Simulation summary

formula  space group  case  lab value  method  average volume per atom [Å³ per atom]
fcc Rh  -  at 2.5 GPa  Rh (Fm-3m) at ambient pressure: volume 13.75 Å³/atom (diffraction)  CHGNet 0.3.0 (machine-learned potential)  14.1
GaAlAsSb  P3m1  at 4 GPa  -  GGA-PBEsol  24.3
scheelite-type NaO4I  -  -  volume 14.18 Å³/atom (diffraction)  MACE-MPA-0 (machine-learned potential)  16.0
rutile WO2  P42/mnm  +2.4% biaxial strain in the (001) plane  unstrained WO2 (P21/c): volume 11.09 Å³/atom (diffraction)  GGA-PBEsol  11.4